{"formula": "MgGe2HfO5", "sg": "P3m1, No. 156", "xc": "PBE", "calculated band gap [eV]": 0.66}
{"formula": "GeSi2", "sg": "I-4m2, No. 119", "xc": "GLLB-SC", "calculated band gap [eV]": 0.98}
{"formula": "NaTi2O3", "sg": "P-3m1, No. 164", "case": "-1.2% [11-20] uniaxial strain", "xc": "LDA", "density of states within about 0.2 eV of the Fermi level [states/eV per atom]": 0.335}
{"formula": "Mo", "sg": "Im-3m", "case": "at 3 GPa", "xc": "LAK", "volume [Å³/atom]": 16.2, "measured": "Mo (Im-3m) at ambient pressure: volume 15.59 Å³/atom (diffraction)"}
{"formula": "TaW3Mo2", "sg": "Cm, No. 8", "xc": "r2SCAN", "density of states within about 0.2 eV of the Fermi level [states/eV per atom]": 0.379}
{"formula": "rutile-type SiO2", "case": "pressure: 6 GPa", "xc": "PBE", "remark": "without LO-TO splitting", "highest zone-center phonon [cm-1]": 932, "measured": "SiO2 (P42/mnm) at ambient pressure: highest zone-centre phonon 966.2 cm⁻¹ (Raman)"}
{"formula": "Sc3InGa2N6", "sg": "P3m1, No. 156", "xc": "optB88-vdW", "remark": "doubtful: it includes the strain energy of another functional's geometry", "formation energy [eV/atom]": -1.28}
{"formula": "ordered W0.25Mo0.75S1.5Se0.5", "sg": "Cm, No. 8", "case": "pressure: 1.5 GPa", "xc": "r2SCAN+D3(BJ)", "calculated smallest direct gap [eV]": 1.555}
{"formula": "ordered AlP0.25As0.5Sb0.25", "sg": "Cm, No. 8", "xc": "HSE06", "calculated band gap [eV]": 1.55}
{"formula": "FeB-type TiSi", "sg": "Pnma", "case": "-1.6% uniaxial strain along [010]", "xc": "r2SCAN", "lattice constant a [Å]": 6.557, "lattice constant b [Å]": 3.575, "lattice constant c [Å]": 5.003, "density [g/cm³]": 4.301, "mean distance to the nearest neighbour [Å]": 2.467, "shortest distance from Si to its first shell of neighbours [Å]": 2.375, "measured": "TiSi (Pnma): a = 6.55, b = 3.64, c = 4.99 Å (published cell of synthetic TiSi, on the paper's own axes); unstrained TiSi (Pnma): density 4.21 g/cm³ (X-ray)"}
{"formula": "Hf2Ag", "sg": "I4/mmm", "case": "+3% biaxial strain in the (001) plane, other dimensions held", "xc": "AM05", "lowest optical phonon at the zone centre (negative if imaginary) [cm⁻¹]": 105.0}
{"formula": "Al2NP", "sg": "P3m1", "case": "+4.5% shear strain between [0001] and [1-100]", "xc": "r2SCAN", "remark": "without LO-TO splitting", "highest zone-center phonon [cm-1]": 665}
{"formula": "PtS2", "sg": "P-3m1, No. 164", "case": "(0001) in-plane biaxial strain of +0.8%", "xc": "PBE+D3(BJ)", "strain normal to the (0001) plane [%]": -1.188}
{"formula": "ordered SnSi1.5Ge0.5N4", "sg": "Pm, No. 6", "xc": "HSE03", "calculated smallest direct gap [eV]": 3.177}
{"formula": "HfTi3O8", "sg": "C222", "case": "-1% biaxial strain in the (001) plane", "xc": "GFN1-xTB (tight binding)", "volume [Å³/atom]": 10.6}
{"formula": "ordered TiSi0.625Ge0.375", "sg": "C2/m, No. 12", "case": "under biaxial strain of -3% in the (100) plane, other dimensions fixed", "xc": "RPBE", "remark": "doubtful: the average over energy may be far from the value at the Fermi level itself, and can even change the other way", "density of states within about 0.4 eV of the Fermi level [states/eV per atom]": 0.532}
{"formula": "MgMn6Ga3As3", "sg": "P-6m2, No. 187", "case": "(0001) in-plane biaxial strain of +1.6%", "xc": "PBE", "magnetic moment [μB/atom]": 0.99}
{"formula": "ZnNi2O4", "sg": "Fd-3m, No. 227", "case": "without spin polarization", "xc": "LDA", "remark": "doubtful: it includes the strain energy of another functional's geometry", "energy relative to the ferromagnetic start [meV per Ni atom]": 36.99}
{"formula": "ordered Na0.5Li0.5TaO3", "sg": "Fm-3m, No. 225", "xc": "MACE-MPA-0+D3(BJ) (machine-learned potential)", "shear modulus (Hill average) [GPa]": 101.9, "Young's modulus (Hill average) [GPa]": 260.3, "elastic constant C11 [GPa]": 429.1, "elastic constant C12 [GPa]": 77.14, "elastic constant C44 [GPa]": 69.56, "Poisson's ratio (Hill average)": 0.277}
{"formula": "ordered Ge1.5Si1.5N4", "sg": "Cc, No. 9", "xc": "PBEsol", "remark": "doubtful", "hole mass (harmonic mean over directions) [m_e]": 1.293}
{"formula": "In5AgTe3", "sg": "P-62m, No. 189", "xc": "r2SCAN", "density of states within about 0.2 eV of the Fermi level [states/eV per atom]": 0.337}
{"formula": "GaAl2BP4", "sg": "Pm, No. 6", "xc": "HSE03", "calculated smallest direct gap [eV]": 1.383}
{"formula": "RhCo", "sg": "P-6m2, No. 187", "xc": "PBE", "bulk modulus [GPa]": 217}
{"formula": "Al2Ga2SbBi3", "sg": "Pm, No. 6", "xc": "MACE-MPA-0 (machine-learned potential)", "remark": "doubtful: it relaxed to a cell whose proportions differ from the given one's by over 8%", "shear modulus (Hill average) [GPa]": 8.64, "Young's modulus (Hill average) [GPa]": 21.57, "Poisson's ratio (Hill average)": 0.248, "longitudinal speed of sound in a polycrystal [km/s]": 2.017, "transverse speed of sound in a polycrystal [km/s]": 1.168, "elastic Debye temperature [K]": 123.0}
{"formula": "Ba2Ni4Ge5", "sg": "Cmcm, No. 63", "xc": "PBE", "lattice constant a [Å]": 10.97, "lattice constant b [Å]": 6.732, "lattice constant c [Å]": 11.27}
{"formula": "Ti3W3C5", "sg": "Cm, No. 8", "case": "(001) in-plane biaxial strain of +2.4%", "xc": "PBEsol", "lattice constant a [Å]": 5.382, "lattice constant b [Å]": 9.307, "lattice constant c [Å]": 5.229, "density [g/cm³]": 10.20, "mean distance to the nearest neighbour [Å]": 2.071, "shortest distance from C to its first shell of neighbours [Å]": 2.024}
{"formula": "Ag2CuSn", "sg": "Pmm2, No. 25", "case": "pressure: 5 GPa", "xc": "PBE", "volume [Å³/atom]": 17.0}
{"formula": "InAl2PAs2", "sg": "I-4m2, No. 119", "case": "pressure: 1 GPa", "xc": "GLLB-SC", "remark": "doubtful", "electron effective mass [m_e]": 0.17}
{"formula": "zinc-blende InAs", "sg": "F-43m, No. 216", "case": "under biaxial strain of -3% in the (001) plane, other dimensions fixed", "xc": "revPBE+D3(BJ)", "energy relative to the unstrained cell [meV/atom]": 20.92, "mean in-plane stress, positive in tension [GPa]": -4.228}
{"formula": "LaYSc2O6", "sg": "P-3m1, No. 164", "xc": "PBEsol", "lattice constant a [Å]": 3.644, "lattice constant c [Å]": 12.21, "density [g/cm³]": 4.892, "mean distance to the nearest neighbour [Å]": 2.105}
{"formula": "WS2", "sg": "P63/mmc, No. 194", "case": "lattice parameters set to WSe2 values", "xc": "PBE", "calculated band gap [eV]": 0.67, "measured": "unstrained WS2 (2H, P63/mmc): band gap 1.35 eV (single crystal, 300 K, indirect, optical absorption)"}
{"formula": "TaRuO4", "sg": "P21/c, No. 14", "xc": "PBE", "magnetic moment [μB/atom]": 0.16}